DFT results

Formula, Symmetry, Method, K0 [GPa], measured
CrGaSiO5, "Pnma, #62", r2SCAN, 165, -
Li24Hf12AsN23, R3, r2SCAN, 129, -
ScMn2Fe4Sn6, Cmmm, r2SCAN, 98, -
SrLa2Ga2O7, I4/mmm, r2SCAN, 168, -
GaPt5Ti, "P4/mmm, #123", r2SCAN, 217, -
Cd4HgSe5, "P3m1, #156", r²SCAN+rVV10, 54, -
Ni3CaO7, "R-3, #148", r²SCAN+U+rVV10, 116, -
alpha-MnAs, P63/mmc, r2SCAN, 69, "bulk modulus = 28.8 GPa (single crystal, Reuss value from compliances measured by Dörfler and Bärner)"
BeGeN2, "Pbam, #55", r2SCAN, 208, -
Al8GaN9, "P3m1, #156", r2SCAN, 209, -
W8Hg3Se16, "P-3m1, #164", r²SCAN+rVV10, 43, -
AlTaOs2, "Fm-3m, #225", r²SCAN+rVV10, 297, -